First-principles data

Be2Co4GaGe (R-3m), (11-20) surface, 3.8 Å film | GGA-PBEsol | E_surf 2.41 J m-2
zinc-blende boron monophosphide (110) surface (F-43m), 9.6 Å thick layer | GGA-PBE | average nearest-neighbour interatomic distance 1.933 Å | distance between the top and bottom atomic planes of the slab 8.306 Å | shortest interatomic distance 1.894 Å
ordered Si0.5Ge2.5N4 (Pm), B_{Ge} (site 3 of 5), site fraction 1/10 | GGA-PBEsol (remark: doubtful: the moment doesn't fit the electron count, so bands are partly filled on this k-mesh) | total spin magnetic moment of the cell 0.617 Bohr magnetons | maximum local spin moment 0.134 Bohr magnetons
ZrNCl (R-3m), sheet, 2 layers | rev-vdW-DF2 | cleavage energy E_cl 0.23 J m-2
HfOS (P213) | DFT-LDA | atomic volume 14.6 Å3/atom
cubic Cs3AlF6 (Fm-3m) | r²SCAN | a 9.265 Å [measured: a = 9.323 Å (diffraction)]
HfSSe (P-6m2), neutral Vac_{S}, calculated in a cell of 24 atoms | rev-vdW-DF2 | density of states within about 0.4 eV of the Fermi energy 0.208 states/eV per atom
NiCuAl (Imm2) | GGA-PBE | heat of formation -0.35 eV/atom
perovskite calcium manganese oxide (100) surface (Pnma), 7.9 Å thick layer | GGA-PBEsol (remark: not the ground state) | maximum local spin moment 2.260 Bohr magnetons
boron nitride (P-6m2), neutral N_{i}, calculated in a cell of 36 atoms | DFT-LDA | total spin magnetic moment of the cell 0.998 Bohr magnetons | maximum local spin moment 0.195 Bohr magnetons
ThCd3 (0001) surface (P63/mmc), 9.8 Å thick layer | r2SCAN+SOC (remark: doubtful) | density of states within about 0.2 eV of the Fermi energy 0.623 states/eV per atom
Sc2InN3 (P21/m) | GGA-PBEsol | a 5.520 Å | lattice parameter b 3.218 Å | lattice constant c 7.846 Å | density 5.880 g cm⁻³ | average nearest-neighbour interatomic distance 2.223 Å | β (conventional cell) 90.48 °
ordered CaCl1.5Br0.5 (11-20) surface (P-6m2), 4.7 Å thick layer | PBE0@PBE | EA 1.35 eV
zinc-blende cadmium monoxide (110) surface, 5.4 Å thick layer | DFT-LDA | valence band maximum below the vacuum level 5.97 eV
CuZn (R-3m), (11-20) surface, 5.3 Å film | PBE+D3 | work function Φ 4.25 eV
GaAl2As3 (P3m1), (11-20) surface, 4.0 Å film | DFT-LDA | calculated electronic band gap 1.79 eV
PtCu2 (010) surface (P21/m), 6.8 Å thick layer | r²SCAN | E_surf 1.91 J m-2
ThSbTe (P4/nmm) | r²SCAN | density of states within about 0.4 eV of the Fermi energy 0.427 states/eV per atom
Y2ScAlO6, (11-20) film, about 8 Å thick | HSEsol | EA 1.99 eV
B1 hafnium(III) nitride | rev-vdW-DF2 | density of states within about 0.4 eV of the Fermi energy 0.290 states/eV per atom
Mo3ReS5Se3 (Pm), P_{Se} (site 2 of 3), site fraction 1/6 | DFT-LDA (remark: doubtful: it includes the strain energy of another functional's geometry) | energy of substitution 0.00 eV
trigonal lithium metaniobate, neutral Nb_{Li}, calculated in a cell of 40 atoms | GGA-PBE | total spin magnetic moment of the cell 2 Bohr magnetons
BaSrHf2O6 (I-42m) | GGA-PBE | atomic volume 14.5 Å3/atom
Si2GeN4 (P21/m), C_{N} (site 4 of 4), site fraction 1/16 | GGA-PBE | total spin magnetic moment of the cell 0.999 Bohr magnetons | maximum local spin moment 0.353 Bohr magnetons